Calculated properties

We ran r2SCAN on ScAlSi2 (P-3m1) and found that its V/N is 17.8 Å3/atom. When HfZrRuCo (F-43m, #216) is calculated with r²SCAN+rVV10, the V/N is 16.6 Å3/atom. When Sr2GeO4 (Fddd) is calculated with PET-OMAD-S+D3(BJ) (machine-learned potential), the V/N is 15.5 Å3/atom. When BiS<sub>2</sub> (bismuth disulfide) (C2/m, #12) is calculated with r²SCAN+D3(BJ), the V/N is 26.7 Å3/atom. We ran PET-MAD-S 1.6 (machine-learned potential) on Cd<sub>4</sub>S<sub>3</sub>Te (Cmmm, #65) and found that its V/N is 22.1 Å3/atom. When NbV<sub>5</sub> (Cmmm, #65) (-0.5% isotropic strain within the (001) plane) is calculated with PET-OMAD-S (machine-learned potential), the V/N is 13.7 Å3/atom. We ran PBEsol on KRbCd<sub>2</sub>Ir<sub>2</sub>Cl<sub>12</sub> (C2, #5) (+1% [100] uniaxial strain) and found that its V/N is 28.6 Å3/atom. We ran PET-OMAD-S (machine-learned potential) on Cd<sub>3</sub>SnTe<sub>3</sub>S (Cm, #8) and found that its V/N is 29.2 Å3/atom. We ran AM05 on ZnTiF6 (Fm-3m) (at 4 GPa) and found that its V/N is 14.2 Å3/atom. When TiW4Si3C8 (P3m1) is calculated with PET-MAD-S 1.6 (machine-learned potential), the V/N is 11.8 Å3/atom. When FeCo2Ga (Fm-3m) is calculated with BEEF-vdW, the V/N is 11.8 Å3/atom. In the lab, it shows a volume of 11.80 Å³/atom (diffraction). We ran PET-MAD-S 1.6+D3(BJ) (machine-learned potential) on BaSrNH (Cm, #8) (-1% isotropic strain within the (010) plane) and found that its V/N is 20.6 Å3/atom.